First-principles data

We ran GGA-PBEsol on In2GaAlAs4 (Cm, No. 8) (same cell size and shape as In2GaAlP4) (remark: doubtful) and found that its ε(0) is 13.6.
We ran GGA-PBE on antifluorite Li2Te and found that its ε(0) is 8.8.
When GaPO4 (I-4, No. 82) is calculated with GGA-PBEsol, the ε(0) is 4.7. Experimentally, GaPO4 (P3121) has a static permittivity of 6.2 (single crystal, in the basal plane, 293 K, dielectric measurement at 50 kHz).
When Si2N2O (Cmc21, No. 36) is calculated with GGA-PBEsol, the ε(0) is 6.2. When it is measured, the static permittivity is 6.17 (dielectric measurement at 1 MHz).
When ZrS2 (P-3m1, No. 164) ((0001) in-plane biaxial strain of -1.5%) is calculated with PBE+D3(BJ), the ε(0) is 38.0. Experiment gives unstrained ZrS2 (CdI2 type, P-3m1) a static permittivity of 34.5 (in the basal plane, 298 K, infrared reflectance).
We ran GGA-PBEsol on Ba2SnZrO6 (P4/mmm) and found that its ε(0) is 34.1.
When NaMgP (P63mc, No. 186) ((0001) in-plane biaxial strain of +2.25%) is calculated with DFT-LDA (remark: doubtful), the ε(0) is 11.6.
We ran PBE+D3(BJ) on WMoS2Se2 (P-6m2, No. 187) ((0001) in-plane biaxial strain of -3%) and found that its ε(0) is 13.5.
When Mg4H7F (Amm2) (-1.5% uniaxial strain along [010], other dimensions held) is calculated with GGA-PBEsol, the ε(0) is 9.6.
We ran GGA-PBEsol on SnSi2GeO8 (P1, No. 1) and found that its ε(0) is 5.3.
When AlBN2 (P3m1) (+1.2% uniaxial strain along [0001]) is calculated with GGA-PBEsol, the ε(0) is 10.3.
When ZnTe is calculated with GGA-PBEsol (remark: doubtful), the ε(0) is 11.4. In experiments on it, the static permittivity is 10.4 (cubic, 300 K).
We ran GGA-PBEsol on B1 RbCl and found that its ε(0) is 5.3. In the lab, it shows a static permittivity of 4.92 (298 K).
When hexagonal YAlO3 (P63/mmc, No. 194) is calculated with r2SCAN meta-GGA, the ε(0) is 14.7. Experiment gives YAlO3 (Pnma) a static permittivity of 16 (298 K).
When tetragonal PbTiO3 (P4mm) (at 5 GPa) is calculated with GGA-PBEsol, the ε(0) is 254.2. In experiments on PbTiO3 (P4mm) at ambient pressure, the static permittivity is 200 (ceramic, approximate).
We ran GGA-PBE on cubic perovskite CsCdF3 (Pm-3m) and found that its ε(0) is 10.0.
We ran PBE+D3(BJ) on AlCl3 (C2/m, No. 12) ((001) in-plane biaxial strain of +1%) and found that its ε(0) is 5.6.
We ran BLYP on wurtzite AlN (P63mc) (+2% uniaxial strain along [0001]) and found that its ε(0) is 8.8. When unstrained AlN (P63mc) is measured, the static permittivity is 8.8 (at 10 GHz).
We ran GGA-PBEsol on CdZnSn2O6 (R3, No. 146) (remark: doubtful) and found that its ε(0) is 13.7.
We ran GGA-PBEsol on HfZrO4 (P-4m2, No. 115) ((001) in-plane biaxial strain of +1.5%) and found that its ε(0) is 151.7. Experiment gives Hf0.5Zr0.5O2 (orthorhombic Pca2_1 (ferroelectric), Pca21) a static permittivity of 32 (film, 10 nm, 300 K, capacitance-electric field measurement).
When MgCdSe2 (R3m) (+1% biaxial strain in the (10-10) plane, other dimensions held) is calculated with GGA-PBE (remark: doubtful), the ε(0) is 9.4.
When Zn2SSe (R3m, No. 160) ([0001] axis strained uniaxially by +2.4%) is calculated with GGA-PBEsol (remark: doubtful), the ε(0) is 9.9.
When KMgSb (P4/nmm, No. 129) ((110) in-plane biaxial strain of -4.5%) is calculated with DFT-LDA (remark: doubtful), the ε(0) is 11.7.
When antifluorite Li2Se (Fm-3m) is calculated with GGA-PBEsol, the ε(0) is 7.8.